* Ac<sub>2</sub>Lu<sub>2</sub>Te<sub>5</sub>S [No. 8], -1.6% biaxial strain parallel to (010): r2SCAN meta-GGA (remark: without LO-TO splitting) highest zone-center phonon frequency 214 cm-1
* RhPt<sub>2</sub> [No. 164]: PET-OMAD-S (machine-learned potential) (remark: without LO-TO splitting) highest zone-center phonon frequency 201 cm-1
* zinc-blende BP [F-43m]: r2SCAN meta-GGA (remark: without LO-TO splitting) highest zone-center phonon frequency 818 cm-1; vs lab value: highest zone-centre phonon = 794 cm⁻¹ (zinc blende, 300 K, Raman scattering)
* wulfenite (PbMoO<sub>4</sub>) [No. 88]: DFT (PBEsol) (remark: without LO-TO splitting) highest zone-center phonon frequency 867 cm-1; vs lab value: highest zone-centre phonon = 876 cm⁻¹ (tetragonal wulfenite, powder, Raman spectroscopy)
* gamma''-NbNi<sub>3</sub> [No. 139]: PET-OMat-S (machine-learned potential) (remark: without LO-TO splitting) highest zone-center phonon frequency 239 cm-1
* HfRu<sub>2</sub>In [No. 225]: PET-OMat-S (machine-learned potential) (remark: without LO-TO splitting) highest zone-center phonon frequency 186 cm-1
* In<sub>2</sub>GaAl<sub>2</sub>N<sub>5</sub> [No. 160], uniaxial strain ∥ [1-100]: -1%: r2SCAN meta-GGA (remark: without LO-TO splitting) highest zone-center phonon frequency 839 cm-1
* Mg<sub>2</sub>LaPt<sub>2</sub> [No. 139]: PET-OMat-S (machine-learned potential) (remark: without LO-TO splitting) highest zone-center phonon frequency 318 cm-1
* Al<sub>4</sub>AsS<sub>3</sub> [No. 139], uniaxial strain ∥ [001]: +2.4%: r2SCAN meta-GGA (remark: without LO-TO splitting) highest zone-center phonon frequency 293 cm-1
* Se<sub>2</sub>Cl [No. 12]: rVV10 (remark: without LO-TO splitting) highest zone-center phonon frequency 251 cm-1
* Ca<sub>2</sub>AuNi<sub>2</sub> [No. 71]: DFT (PBEsol) (remark: without LO-TO splitting) highest zone-center phonon frequency 222 cm-1
* Cs<sub>2</sub>AcLaTeS<sub>3</sub> [No. 6], lattice fixed to that of Cs<sub>2</sub>AcLaSeS<sub>3</sub>: DFT (PBEsol) (remark: without LO-TO splitting) highest zone-center phonon frequency 235 cm-1
* SrMgS<sub>2</sub>O<sub>8</sub> [No. 148], +3% biaxial strain parallel to (0001): HISS (remark: without LO-TO splitting) highest zone-center phonon frequency 1242 cm-1
* Mg<sub>2</sub>Si<sub>2</sub>P<sub>3</sub>Sb [No. 5]: r2SCAN meta-GGA (remark: without LO-TO splitting) highest zone-center phonon frequency 468 cm-1
* Nb<sub>2</sub>W<sub>3</sub>Cr<sub>4</sub> [No. 164]: SevenNet-0 (machine-learned potential) (remark: without LO-TO splitting) highest zone-center phonon frequency 220 cm-1
* LuCuO<sub>2</sub> [No. 166], under biaxial strain of +2% in the (10-10) plane, other dimensions fixed: DFT (PBEsol) (remark: without LO-TO splitting) highest zone-center phonon frequency 641 cm-1
* L12 CoPd<sub>3</sub>: HSEsol (remark: without LO-TO splitting) highest zone-center phonon frequency 234 cm-1
* Mg<sub>2</sub>Y<sub>2</sub>LuIn [No. 164], +1.5% biaxial strain parallel to (0001): PET-OMAD-S (machine-learned potential) (remark: without LO-TO splitting) highest zone-center phonon frequency 233 cm-1
* LaZnSi [No. 187], under biaxial strain of +3% in the (0001) plane, other dimensions fixed: DFT (PBEsol) (remark: without LO-TO splitting) highest zone-center phonon frequency 282 cm-1
* ordered Cd<sub>0.5</sub>Hg<sub>0.5</sub>Se [No. 160]: DFT-LDA (remark: without LO-TO splitting) highest zone-center phonon frequency 204 cm-1
* HfCrAg [P4/nmm]: DFT (PBEsol) (remark: without LO-TO splitting) highest zone-center phonon frequency 341 cm-1
* wurtzite CdS [P63mc], +2% uniaxial strain along [0001]: DFT (PBEsol) (remark: without LO-TO splitting) highest zone-center phonon frequency 291 cm-1; vs lab value: CdS (F-43m): highest zone-centre phonon = 246 cm⁻¹ (film, 4.1 nm, 100 K, in situ resonant Raman)
* Ge5Si3 [Amm2]: DFT (PBEsol) (remark: without LO-TO splitting) highest zone-center phonon frequency 457 cm-1
* Y<sub>2</sub>Pt<sub>3</sub>RhAl<sub>2</sub> [No. 156]: PET-OMat-S (machine-learned potential) (remark: without LO-TO splitting) highest zone-center phonon frequency 297 cm-1